{"compound": "3C-silicon carbide", "observed": "highest zone-centre phonon 797.5 cm⁻¹ (3C (zinc blende), 292 K, FTIR reflectance)", "method": "r2SCAN+rVV10", "remark": "without LO-TO splitting", "highest Γ-point phonon frequency [cm^-1]": 801}
{"compound": "1:2 ordered perovskite barium magnesium niobate", "method": "HSEsol", "theoretical smallest direct gap [eV]": 4.58}
{"compound": "gamma-copper(I) chloride", "observed": "zone-centre TO phonon 155 cm⁻¹ (zincblende, infrared lattice spectra)", "method": "PBE0", "TO phonon frequency at Γ [cm^-1]": 147}
{"compound": "rhombohedral potassium iodate", "space_group": "R3m", "observed": "KIO3 (P1): static permittivity 16.9 (at 2 MHz)", "method": "PBE+D3", "total (electronic + ionic) dielectric constant": 10}
{"compound": "mixed-valence perovskite CsAuCl3", "observed": "volume 30.49 Å³/atom (diffraction)", "method": "PBE", "average volume per atom [A^3/atom]": 33}
{"compound": "half-Heusler HfPtSn", "observed": "a = 6.31 Å (diffraction)", "method": "HSE06", "unit-cell parameter a [Å]": 6.324}
{"compound": "LuCo3B2", "space_group": "P6/mmm", "observed": "a = 4.959, c = 3.035 Å (diffraction)", "method": "r2SCAN+D4", "unit-cell parameter a [Å]": 4.954, "c-axis lattice parameter [Å]": 2.922}
{"compound": "antifluorite rubidium sulfide", "space_group": "Fm-3m", "observed": "volume 37.31 Å³/atom (diffraction)", "method": "r2SCAN+D3", "average volume per atom [A^3/atom]": 38}